With MACE-MPA-0 (machine-learned potential), we obtain for indium gallium vanadium arsenide (InGaV2As4) in Amm2, No. 38 a mean atomic volume of 24.7 Å³/atom.
With HSE06 hybrid DFT, we obtain for MgCd2Zn2S5 in Imm2 a mean atomic volume of 22.6 Å³/atom.
With GFN1-xTB (tight binding), we obtain for cubic BAs in F-43m, No. 216 a mean atomic volume of 13.1 Å³/atom. Measurements on BAs (F-43m) find a volume of 13.63 Å³/atom (diffraction).
Calculations on InGaAs2 in Cm (-0.75% biaxial strain in the (001) plane) with DFT (PBEsol) yield a mean atomic volume of 25.1 Å³/atom.
With PET-MAD-S 1.6 (machine-learned potential), we obtain for Cs5AgCl4 in I4/mmm a mean atomic volume of 44.2 Å³/atom.
With DFT (PBEsol), we obtain for the Zr-Pd-Ag compound ZrPd2Ag in I4/mmm, No. 139 a mean atomic volume of 16.3 Å³/atom.
Calculations on Rh3P3I5Br in P31m, No. 157 with rVV10 yield a mean atomic volume of 26.0 Å³/atom.
With DFT (PBEsol), we obtain for the Ti-Cr-Ru-Ir compound TiCrRu5Ir in Amm2, No. 38 (under 8 GPa pressure) a mean atomic volume of 13.1 Å³/atom.
Calculations on indium sulfide (In3S2) in C2/m, No. 12 with HISS yield a mean atomic volume of 24.6 Å³/atom.
With MACE-MPA-0 (machine-learned potential), we obtain for scandium magnesium silicide (Sc2MgSi2) in P4/mbm, No. 127 a mean atomic volume of 18.7 Å³/atom.
Calculations on the Hf-Rh-Ni-Cu compound HfRhNiCu in Pmmm, No. 47 (biaxially strained by +0.8% in the (001) plane) with r2SCAN meta-GGA yield a mean atomic volume of 13.9 Å³/atom.
Calculations on aluminum indium nitride (AlInN2) in Pmn2_1, No. 31 with DFT (PBEsol) yield a mean atomic volume of 12.7 Å³/atom.